EAM (force field) run on AlCuPt (P3m1) (remark: doubtful: it relaxed to a cell whose proportions differ from the given one's by over 8%) finished: C44 = 39.13 GPa, Poisson's ratio (Voigt–Reuss–Hill average) = 0.359, polycrystalline P-wave velocity = 4.297 km/s, polycrystalline transverse sound velocity = 2.016 km/s, Debye temperature (elastic) = 280.5 K
PBEsol run on CsCl-type GaRu finished: C44 = 125.2 GPa, Poisson's ratio (Voigt–Reuss–Hill average) = 0.304, polycrystalline P-wave velocity = 5.871 km/s, polycrystalline transverse sound velocity = 3.117 km/s, Debye temperature (elastic) = 436.9 K
PET-OMAD-S (machine-learned potential) run on PdZnF6 (R-3) finished: C44 = 42.43 GPa, Poisson's ratio (Voigt–Reuss–Hill average) = 0.202, polycrystalline P-wave velocity = 3.848 km/s, polycrystalline transverse sound velocity = 2.351 km/s, Debye temperature (elastic) = 334.9 K
SevenNet-l3i5 (machine-learned potential) run on MoNbV (I4mm) finished: C44 = 22.23 GPa, Poisson's ratio (Voigt–Reuss–Hill average) = 0.427, polycrystalline P-wave velocity = 5.154 km/s, polycrystalline transverse sound velocity = 1.843 km/s, Debye temperature (elastic) = 249.0 K [measured: MoNbV (alloy, Im-3m): Poisson's ratio = 0.375 (Hill average of constants from in-situ neutron diffraction)]
LDA run on ordered HgS0.5Se0.5 (P3m1) finished: C44 = 12.46 GPa, Poisson's ratio (Voigt–Reuss–Hill average) = 0.388, polycrystalline P-wave velocity = 3.170 km/s, polycrystalline transverse sound velocity = 1.358 km/s, Debye temperature (elastic) = 153.7 K
PET-OMAD-S (machine-learned potential) run on sodium bifluoride (R-3m) finished: C44 = 7.43 GPa, Poisson's ratio (Voigt–Reuss–Hill average) = 0.338, polycrystalline P-wave velocity = 4.670 km/s, polycrystalline transverse sound velocity = 2.310 km/s, Debye temperature (elastic) = 336.2 K
PBEsol run on fcc titanium finished: C44 = 59.22 GPa, Poisson's ratio (Voigt–Reuss–Hill average) = 0.353, polycrystalline P-wave velocity = 5.865 km/s, polycrystalline transverse sound velocity = 2.796 km/s, Debye temperature (elastic) = 367.1 K [measured: Ti (P63/mmc): Poisson's ratio = 0.35 (298 K), longitudinal speed of sound = 6.07 km/s (polycrystal, 295 K), transverse speed of sound = 3.12 km/s (at room temperature); Ti (α, A3, P63/mmc): Debye temperature = 415 K]
PBEsol run on CaCl2 (Fm-3m) finished: C44 = 6.85 GPa, Poisson's ratio (Voigt–Reuss–Hill average) = 0.346, polycrystalline P-wave velocity = 5.000 km/s, polycrystalline transverse sound velocity = 2.424 km/s, Debye temperature (elastic) = 280.3 K
SevenNet-l3i5 (machine-learned potential) run on RhPtNiAl3 (P4mm) finished: C44 = 63.73 GPa, Poisson's ratio (Voigt–Reuss–Hill average) = 0.423, polycrystalline P-wave velocity = 4.992 km/s, polycrystalline transverse sound velocity = 1.822 km/s, Debye temperature (elastic) = 258.4 K
PET-OMAD-S (machine-learned potential) run on Ge4PbSn (I-4m2) finished: C44 = 27.97 GPa, Poisson's ratio (Voigt–Reuss–Hill average) = 0.305, polycrystalline P-wave velocity = 3.548 km/s, polycrystalline transverse sound velocity = 1.878 km/s, Debye temperature (elastic) = 206.9 K
PBEsol run on B2 rhodium aluminide, at a pressure of 1.5 GPa finished: C44 = 123.4 GPa, Poisson's ratio (Voigt–Reuss–Hill average) = 0.298, polycrystalline P-wave velocity = 6.574 km/s, polycrystalline transverse sound velocity = 3.529 km/s, Debye temperature (elastic) = 498.5 K
PET-OMat-S (machine-learned potential) run on TaTiMo (P3m1) finished: C44 = 63.83 GPa, Poisson's ratio (Voigt–Reuss–Hill average) = 0.370, polycrystalline P-wave velocity = 4.737 km/s, polycrystalline transverse sound velocity = 2.155 km/s, Debye temperature (elastic) = 281.9 K
PBEsol run on AuAgZn2 (Fm-3m) finished: C44 = 64.45 GPa, Poisson's ratio (Voigt–Reuss–Hill average) = 0.405
MACE-MPA-0 (machine-learned potential) run on HfZrCN (P3m1) finished: C44 = 99.86 GPa, Poisson's ratio (Voigt–Reuss–Hill average) = 0.265, polycrystalline P-wave velocity = 6.524 km/s, polycrystalline transverse sound velocity = 3.687 km/s, Debye temperature (elastic) = 526.8 K
LDA run on BInSb2 (P-4m2) finished: C44 = 40.19 GPa, Poisson's ratio (Voigt–Reuss–Hill average) = 0.306, empirically estimated Vickers hardness = 4.564 GPa, polycrystalline P-wave velocity = 4.154 km/s, polycrystalline transverse sound velocity = 2.194 km/s, Debye temperature (elastic) = 251.7 K
PBEsol run on Li2PtGa (F-43m) finished: C44 = 66.94 GPa, Poisson's ratio (Voigt–Reuss–Hill average) = 0.326
PET-OMAD-S (machine-learned potential) run on In2AlP2As (I-4m2) finished: C44 = 40.00 GPa, Poisson's ratio (Voigt–Reuss–Hill average) = 0.299, empirically estimated Vickers hardness = 4.629 GPa, polycrystalline P-wave velocity = 4.905 km/s, polycrystalline transverse sound velocity = 2.624 km/s, Debye temperature (elastic) = 300.6 K
PET-OMAD-S (machine-learned potential) run on wurtzite cadmium sulfide finished: C44 = 14.49 GPa, Poisson's ratio (Voigt–Reuss–Hill average) = 0.374, polycrystalline P-wave velocity = 4.121 km/s, polycrystalline transverse sound velocity = 1.851 km/s, Debye temperature (elastic) = 213.3 K [measured: C44 = 14.89 GPa (quoted from Bolef et al.), Poisson's ratio = 0.364 (isotropic average of measured elastic constants), longitudinal speed of sound = 4.5 km/s (single crystal, 300 K, piezoelectrically active mode), transverse speed of sound = 1.76 km/s, Debye temperature = 215 K (wurtzite, calorimetric, low-temperature limit)]
PET-MAD-S 1.6 (machine-learned potential) run on ordered Ta0.5Nb0.5Si (P-6m2) (remark: doubtful: the cell is unstable against strain in DFT) finished: C44 = 12.46 GPa, Poisson's ratio (Voigt–Reuss–Hill average) = 0.339
MACE-MPA-0 (machine-learned potential) run on CuTa2W (P4/mmm) finished: C44 = 78.33 GPa, Poisson's ratio (Voigt–Reuss–Hill average) = 0.340, polycrystalline P-wave velocity = 4.526 km/s, polycrystalline transverse sound velocity = 2.228 km/s, Debye temperature (elastic) = 294.4 K
PET-OMAD-S (machine-learned potential) run on CMoTi (I-4m2) finished: C44 = 75.10 GPa, Poisson's ratio (Voigt–Reuss–Hill average) = 0.304, polycrystalline P-wave velocity = 6.492 km/s, polycrystalline transverse sound velocity = 3.445 km/s, Debye temperature (elastic) = 493.0 K
PBEsol run on GaInAs2 (I-42d) finished: C44 = 43.23 GPa, Poisson's ratio (Voigt–Reuss–Hill average) = 0.273, empirically estimated Vickers hardness = 5.010 GPa, polycrystalline P-wave velocity = 4.402 km/s, polycrystalline transverse sound velocity = 2.458 km/s, Debye temperature (elastic) = 277.6 K
PBEsol run on rock-salt RbI (Fm-3m), at 2 GPa finished: C44 = 1.48 GPa, Poisson's ratio (Voigt–Reuss–Hill average) = 0.360 [measured: RbI (Fm-3m) at ambient pressure: Poisson's ratio = 0.303 (isotropic average of measured elastic constants); RbI (rock-salt, Fm-3m) at ambient pressure: C44 = 2.8 GPa]
PET-OMAD-S (machine-learned potential) run on wurtzite indium nitride (P6_3mc) finished: C44 = 42.76 GPa, Poisson's ratio (Voigt–Reuss–Hill average) = 0.333, empirically estimated Vickers hardness = 7.323 GPa, polycrystalline P-wave velocity = 5.305 km/s, polycrystalline transverse sound velocity = 2.654 km/s, Debye temperature (elastic) = 355.2 K [measured: Vickers hardness = 11.2 GPa, Debye temperature = 660 K (wurtzite, calorimetric, calorimetry); InN (P63mc): C44 = 55 GPa (film, grazing-incidence inelastic x-ray scattering)]
SevenNet-l3i5 (machine-learned potential) run on AlInNSb (R3m) finished: C44 = 16.00 GPa, Poisson's ratio (Voigt–Reuss–Hill average) = 0.392, polycrystalline P-wave velocity = 3.987 km/s, polycrystalline transverse sound velocity = 1.678 km/s, Debye temperature (elastic) = 200.8 K
PET-OMat-S (machine-learned potential) run on HfNiRuSi2 (I-4m2) finished: C44 = 79.10 GPa, Poisson's ratio (Voigt–Reuss–Hill average) = 0.310, polycrystalline P-wave velocity = 5.714 km/s, polycrystalline transverse sound velocity = 3.000 km/s, Debye temperature (elastic) = 409.5 K
PET-OMAD-S (machine-learned potential) run on hcp ruthenium, at a pressure of 3 GPa finished: C44 = 179.5 GPa, Poisson's ratio (Voigt–Reuss–Hill average) = 0.255, polycrystalline P-wave velocity = 6.878 km/s, polycrystalline transverse sound velocity = 3.943 km/s, Debye temperature (elastic) = 551.9 K [measured: Ru (P63/mmc) at ambient pressure: C44 = 181 GPa, longitudinal speed of sound = 6530 m/s; Ru (hcp, P63/mmc) at ambient pressure: Poisson's ratio = 0.25 (298 K, annealed), transverse speed of sound = 3740 m/s; Ru (hexagonal, P63/mmc) at ambient pressure: Debye temperature = 600 K (approximate)]
r2SCAN run on RuTaVW (F-43m) finished: C44 = 85.42 GPa, Drude plasma energy ħω_p averaged over directions = 3.239 eV, product of resistivity and electron mean free path, averaged over directions = 23.75 10⁻¹⁶ Ω m², Poisson's ratio (Voigt–Reuss–Hill average) = 0.320, polycrystalline P-wave velocity = 5.398 km/s, polycrystalline transverse sound velocity = 2.775 km/s
PET-OMAD-S (machine-learned potential) run on calcium cyanamide (R-3m) finished: C44 = 3.35 GPa, Poisson's ratio (Voigt–Reuss–Hill average) = 0.397
PET-OMAD-S (machine-learned potential) run on CaCu5-type Cu5Y finished: C44 = 44.77 GPa, Poisson's ratio (Voigt–Reuss–Hill average) = 0.321, polycrystalline P-wave velocity = 4.704 km/s, polycrystalline transverse sound velocity = 2.415 km/s, Debye temperature (elastic) = 331.9 K
PBEsol run on AlB3N4 (P-43m) finished: C44 = 295.9 GPa, Poisson's ratio (Voigt–Reuss–Hill average) = 0.193, empirically estimated Vickers hardness = 36.84 GPa, polycrystalline P-wave velocity = 13.65 km/s, polycrystalline transverse sound velocity = 8.419 km/s, Debye temperature (elastic) = 1448 K
PET-MAD-S 1.6 (machine-learned potential) run on ordered Ta0.5Nb0.5N (P-3m1) finished: C44 = 183.5 GPa, Poisson's ratio (Voigt–Reuss–Hill average) = 0.215, polycrystalline P-wave velocity = 6.559 km/s, polycrystalline transverse sound velocity = 3.953 km/s, Debye temperature (elastic) = 591.6 K